{"formula": "pyrochlore ytterbium titanate", "experiment": "volume = 11.48 Å³/atom (293 K, diffraction)", "xc": "hybrid DFT (HSE06)", "volume [Å³/atom]": 11}
{"formula": "Bi₂I₄O₁₃", "sg": "P2₁2₁2₁", "xc": "BEEF-vdW", "formation energy [eV/atom]": -0.6}
{"formula": "spinel manganese thiochromite", "experiment": "volume = 18.45 Å³/atom (diffraction)", "xc": "B3LYP", "volume [Å³/atom]": 19}
{"formula": "C15 TaV₂", "xc": "RPBE", "net magnetic moment [μB/atom]": 0.0}
{"formula": "half-Heusler hafnium nickel tin", "xc": "BLYP", "bulk modulus [GPa]": 112}
{"formula": "copper(I) azide", "sg": "I4₁/a", "case": "r²SCAN-relaxed geometry", "xc": "r²SCAN with independent particles and HSE06's gap", "electronic permittivity": 5.49}
{"formula": "rutile FeF2", "sg": "P42/mnm", "experiment": "ordered moment = 4 μB (for Fe, 23 K)", "xc": "B3LYP", "spin moment of Fe [μB]": 3.44}
{"formula": "table salt", "experiment": "zone-centre TO phonon = 160 cm⁻¹ (infrared absorption maximum, rounded value)", "xc": "optB88-vdW", "TO phonon at Γ [cm⁻¹]": 175}
{"formula": "cubic boron arsenide", "sg": "F4̄3m", "xc": "PBE0", "electronic permittivity": 8.80}
{"formula": "L21 Ru₂TiSn", "xc": "MS2", "formation energy [eV/atom]": -0.8}
{"formula": "EuIrGe3", "sg": "I4mm", "xc": "DFT (PBE)", "volume [Å³/atom]": 20}
{"formula": "lithium trihydrogen selenite", "sg": "Pc", "experiment": "formation enthalpy = -1371.7 kJ/mol (single crystal, 298.15 K, solution calorimetry)", "xc": "r²SCAN+D4", "formation energy [eV/atom]": -1.1}
{"formula": "Rh2FeSn", "sg": "I4/mmm", "xc": "r²SCAN+D3", "volume [Å³/atom]": 15}
{"formula": "RbPb₂Cl₅", "sg": "P2₁/c", "xc": "HSE06+D3", "lattice constant a [Å]": 8.919, "lattice constant b [Å]": 7.897, "lattice constant c [Å]": 12.445, "cell angle β [degrees]": 90.14}
{"formula": "manganese(II) tungstate", "sg": "P2/c", "experiment": "volume = 11.53 Å³/atom (diffraction)", "xc": "DFT (LDA)", "volume [Å³/atom]": 11}
{"formula": "Heusler Ni2TiGa", "sg": "Fm-3m", "xc": "HSEsol", "spin moment of Ni [μB]": 0.22, "spin moment of Ti [μB]": 0.17}
{"formula": "rock-salt NaF", "sg": "Fm-3m", "experiment": "zone-centre LO phonon = 422 cm⁻¹ (single crystal)", "xc": "DFT (LDA)", "highest phonon at Γ with LO-TO splitting [cm⁻¹]": 428, "LO phonon at Γ [cm⁻¹]": 428}
{"formula": "Ba2YTaO6", "sg": "Fm-3m", "xc": "DFT (r2SCAN)", "electronic permittivity": 4.25}
{"formula": "RbSb", "sg": "P2₁2₁2₁", "case": "at the r2SCAN+rVV10 geometry", "experiment": "band gap = 0.88 eV", "xc": "G0W0@HSE06", "theoretical band gap [eV]": 1.6}
{"formula": "K₃Cr₂P₃S₁₂", "sg": "P2₁/c", "xc": "RPBE", "remark": "it relaxed far from the starting structure", "lattice constant a [Å]": 10.493, "lattice constant b [Å]": 13.344, "lattice constant c [Å]": 19.880, "cell angle β [degrees]": 113.43}
{"formula": "chalcopyrite cadmium silicon arsenide", "sg": "I4̄2d", "experiment": "a = 5.884, c = 10.882 Å (chalcopyrite, 298 K)", "xc": "vdW-DF2", "lattice constant a [Å]": 6.152, "lattice constant c [Å]": 11.381}
{"formula": "sodium nitrite", "sg": "Imm2", "xc": "MS2", "isotropic shear modulus [GPa]": 13.0, "isotropic Young's modulus [GPa]": 34.0, "isotropic Poisson's ratio": 0.307, "elastic constant C11 [GPa]": 35.1, "elastic constant C12 [GPa]": 22.8, "elastic constant C13 [GPa]": 12.6}
{"formula": "pyrochlore Sn₂Ta₂O₇", "case": "r²SCAN-relaxed geometry", "xc": "G0W0@HSE06", "theoretical band gap [eV]": 2.8}
{"formula": "HgIn₂Te₄", "sg": "I4̄2m", "experiment": "band gap = 0.9 eV (defect stannite, single crystal, 300 K, direct, E perpendicular to c, electroreflectance)", "xc": "r²SCAN+rVV10", "theoretical band gap [eV]": 0.9}
{"formula": "indium(I) iodide", "sg": "Cmcm", "case": "at the r2SCAN+rVV10 geometry", "xc": "G0W0@r²SCAN, plus r²SCAN's shift by spin-orbit coupling", "theoretical band gap [eV]": 1.9}
{"formula": "CaZn2N2", "sg": "P-3m1", "case": "on the r2SCAN structure", "experiment": "band gap = 1.92 eV (trigonal, isostructural to CaMg2N2, ceramic, 300 K, photoluminescence)", "xc": "G0W0@r²SCAN", "theoretical least direct gap [eV]": 2.00}
{"formula": "trirutile cobalt antimonate", "xc": "r²SCAN+rVV10", "cohesive energy [eV per atom]": 4.66}
{"formula": "alpha-disodium tetraborate", "xc": "revPBE+D3", "theoretical band gap [eV]": 4.9}
{"formula": "BaEu₂ZnO₅", "sg": "Pnma", "xc": "DFT (r2SCAN)", "formation energy [eV/atom]": -2.8}
{"formula": "GdNi", "sg": "Cmcm", "experiment": "ordered moment = 0.11 μB (orthorhombic CrB type, for Ni, 25 K, Ni L2)", "xc": "DFT (PBE)", "spin moment of Gd [μB]": 6.98, "spin moment of Ni [μB]": 0.04}
{"formula": "chalcopyrite copper indium telluride", "case": "at the r2SCAN+rVV10 geometry", "experiment": "electronic permittivity = 9.2 (298 K)", "xc": "r²SCAN+rVV10 with independent particles and r²SCAN+rVV10's gap", "electronic permittivity": 12.2}
{"formula": "CaAl4O7", "sg": "C2/c", "xc": "r²SCANh", "theoretical least direct gap [eV]": 5.67}